Calculated properties

CdO (Fm-3m) by DFT-PBEsol => crystal density 8.179 g/cm^3, mean NN distance 2.354 Å, length of lattice vector a 4.707 Å, average distance from the Cd site to its 6 nearest neighbors 2.354 Å; vs expt.: density = 8.15 g/cm³ (rock-salt), a = 4.695 Å (cubic)
Co3Rh (Cmmm), -0.8% biaxial strain in the (010) plane by revPBE => DOS within ~0.2 eV of E_F 1.280 states/eV per atom, spin polarization ratio near the Fermi energy -60.42 %, largest local magnetic moment (spin contribution) 1.839 μ_B
Al4Ga3BN8 (Pm) by DFT-PBE => electron effective mass 0.29 m_0
ordered Sc0.5In0.5N (R-3m) by DFT-HSE06 => theoretical E_g 3.12 eV
MoSSe, sheet by HSE03 => theoretical E_g 1.95 eV
ordered Sn0.5Ge0.4Si0.1 (Cm), +3% uniaxial strain along [010] by DFT-r2SCAN => length of lattice vector a 14.23 Å, unit-cell parameter b 4.435 Å, cell length c 10.49 Å, crystal density 5.273 g/cm^3, mean NN distance 2.555 Å, minimum distance from Sn to its nearest neighbors 2.623 Å
Rh (Fm-3m) by revTPSS => DOS within ~0.2 eV of E_F 1.290 states/eV per atom, ⟨v_F⟩ 6.155 10⁵ m/s, Hill-averaged shear modulus G_H 179.1 GPa, E_Hill 447.8 GPa, stiffness matrix element C11 474.5 GPa, stiffness matrix element C12 210.9 GPa; vs expt.: shear modulus = 150 GPa (298 K), Young's modulus = 379 GPa (fcc), C11 = 413 GPa (single crystal), C12 = 193.5 GPa (single crystal, 300 K)
Al2AsPO8 (P222) by HSE06@PBE => theoretical E_g 5.37 eV
VCuI2F (C2/m), at 6 GPa by WC => theoretical E_g 0.00 eV
AuPd (I4/mmm) by DFT-PBE (remark: doubtful: the average over energy may be far from the value at the Fermi level itself, and can even change the other way) => DOS within ~0.4 eV of E_F 0.758 states/eV per atom
Zn2Co3O8 (P6_3mc), +1% biaxial strain in the (0001) plane by DFT-PBEsol => V/N 9.8 Å³/atom
Hf2TiVN4 (Cmmm), -1% biaxial strain in the (001) plane by DFT-PBEsol => theoretical E_g 0.00 eV
TiNbRu4RhAl3 (Amm2) by PET-OMat-S (machine-learned potential) => minimum optical phonon frequency ω_min at the Γ point (imaginary modes negative) 95.08 cm^-1
GaTlSeTe (R3m) by DFT (LDA) => minimum optical phonon frequency ω_min at the Γ point (imaginary modes negative) 35.16 cm^-1
BeMgO2 (P3m1), +1% uniaxial strain along [1-100] by DFT-PBEsol => average Poisson strain -0.322 %
ramsdellite MnO2 (Pnma), +1.5% biaxial strain in the (001) plane by PBE+U => largest local magnetic moment (spin contribution) 2.913 μ_B; vs expt.: unstrained MnO2 (P42/mnm): ordered moment = 2.34 μB (for Mn)
ordered Mg0.5Hg0.5Se0.5Te0.5 (P3m1) by DFT-PBEsol => V/N 30.9 Å³/atom
ordered Sn0.25Si1.75GeC (P3m1), -1.6% biaxial strain in the (0001) plane by GFN1-xTB (tight binding) => V/N 16.6 Å³/atom
ordered Si0.5Ge0.5 (P6_3/mmc) by revPBE => ⟨v_F⟩ 11.83 10⁵ m/s
NaB (P6_3/mmc) by DFT-PBEsol => V/N 15.0 Å³/atom
NaAgSe (P4/nmm), +1.5% biaxial strain in the (001) plane by DFT-r2SCAN => V/N 22.0 Å³/atom
HO (P4_12_12) by r2SCAN+D3(BJ) => B_0 27 GPa; vs expt.: bulk modulus = 13.6 GPa (solid)
ordered GaP0.5As0.5 (P3m1) by DFT-PBEsol => theoretical E_g 0.82 eV; vs expt.: GaP0.5As0.5 (alloy, F-43m): band gap = 2.0 eV (300 K)
β-CsCl by HSE06@PBE => theoretical E_g 6.27 eV; vs expt.: CsCl (CsCl type, Pm-3m): band gap = 8.3 eV (mostly low-temperature values)